WMo2Si6 (space group C222, No. 21), (001)-oriented surface, thickness t = 6.6 Å by r2SCAN+rVV10+SOC → work function 4.30 eV
LuNiP (space group F-43m), (110) surface, 4.1 Å film by HSE (remark: doubtful: the step to a band edge, which was taken from another method's bands, may not hold here) → ionization potential 3.13 eV
calcium nitride hydride (Ca2NH) (space group P-3m1, No. 164), (10-10)-oriented surface, thickness t = 9.0 Å by LDA (remark: doubtful: it includes the strain energy of another functional's geometry) → E_surf 0.90 J/m2
PdPtSbBi (space group P3m1) by r²SCAN → density of states N(E) averaged over approximately EF ± 0.4 eV 0.523 states/eV per atom
chalcopyrite CuTlSe2, (110)-oriented surface, thickness t = 4.1 Å by GGA-PBEsol → ionization potential 4.88 eV
Ir3Ge7-type molybdenum antimonide by GGA-PBEsol → density of states N(E) averaged over approximately EF ± 0.4 eV 0.839 states/eV per atom
ordered W0.5Mo0.5Si2 (space group C2/m, No. 12), (100)-oriented surface, thickness t = 11.7 Å by RPBE → density of states N(E) averaged over approximately EF ± 0.2 eV 0.384 states/eV per atom
simple cubic bismuth by GGA-PBEsol → atomic volume 33.4 Å³/atom; vs experiment: Bi (R-3m): volume = 34.99 Å³/atom (4 K, diffraction)
GeSi11 (space group Pmm2, No. 25), neutral interstitial H (H_{i}), Si-rich limit, 24-atom supercell by MACE-MPA-0 (machine-learned potential) → energy of formation 1.04 eV
W2SSe3 (space group P3m1) by r2SCAN+D3(BJ) → calculated width of the largest electronic gap close to EF 1.057 eV, calculated ε(lowest unoccupied) − ε(highest occupied) 1.057 eV
CdMnSeTe (space group R3m, No. 160) by GGA-PBEsol (remark: not the ground state) → E_f -0.22 eV/atom
Ba2Mg4Pb3Sb (space group P-4m2) by GGA-PBEsol → calculated E_gap 0.00 eV